First-principles data

Calculations on monoclinic Mo2Mn4Fe11C5 in C2/m with DFT-PBE yield an atomic volume of 10.1 Å³/atom.
With DFT-PBE, we obtain for AgCuHgI4 in P222 an atomic volume of 37.6 Å³/atom.
With DFT-PBEsol, we obtain for HgZn4S5 in R3m (+1% uniaxial strain along [1-100]) an atomic volume of 20.5 Å³/atom.
With MACE-MPA-0 (machine-learned potential), we obtain for rhombohedral Fe2Co4InSi in R-3m ((0001)-plane biaxial strain: +2%) an atomic volume of 12.5 Å³/atom.
With MACE-MPA-0 (machine-learned potential), we obtain for tetragonal Ni4AgAuSn2 in P4/mmm ((001)-plane biaxial strain: -1.5%) an atomic volume of 14.7 Å³/atom.
With DFT-PBEsol, we obtain for B1 cesium hydride an atomic volume of 30.5 Å³/atom. When it is measured, the volume is 32.40 Å³/atom (diffraction).
With DFT-PBE, we obtain for monoclinic GeSi2N4 in Cc an atomic volume of 10.3 Å³/atom.
With DFT-PBEsol, we obtain for tetragonal CaIn2Si2 in P4mm an atomic volume of 27.1 Å³/atom.
With PET-OMAD-S+D3(BJ) (machine-learned potential), we obtain for LaOF in F-43m an atomic volume of 15.8 Å³/atom. Measurements on LaOF (R-3m) find a volume of 15.96 Å³/atom (diffraction).
With DFT-PBEsol, we obtain for monoclinic SnGe3Si2N8 in Pm ((001)-plane biaxial strain: +2%) an atomic volume of 12.6 Å³/atom.
Calculations on cubic Cu6MnO8 in Fm-3m with PBE+U yield an atomic volume of 12.9 Å³/atom.
With PET-OMat-S (machine-learned potential), we obtain for hexagonal FeNiSn2 in P6/mmm (at p = 6 GPa) an atomic volume of 16.9 Å³/atom.